Computed values

| compound | space group | system | theory | result | lab value |
|---|---|---|---|---|---|
| In2PbGeTe2 | #8 | +2% biaxial strain in the (001) plane | rVV10 | lowest optical phonon at the zone centre (negative if imaginary) 24.53 cm⁻¹ | - |
| gallium phosphate (GaPO4) | #63 | on the lattice of GaVO4 | DFT (r2SCAN) | lowest optical phonon at the zone centre (negative if imaginary) -93.19 cm⁻¹; mean electronic relative permittivity 3.189; long-wavelength refractive index (mean over directions) 1.786 | unstrained GaPO4 (P3121): electronic permittivity 2.57 (optical); unstrained GaPO4 (cristobalite type): refractive index 1.56 (at 589 nm) |
| BaIn2P2 | #166 | - | DFT (PBEsol) | lowest optical phonon at the zone centre (negative if imaginary) 58.04 cm⁻¹ | - |
| LaYCuZn | F-43m | on the lattice of LaYAgZn | hybrid DFT (HSE06) | lowest optical phonon at the zone centre (negative if imaginary) 61.30 cm⁻¹ | - |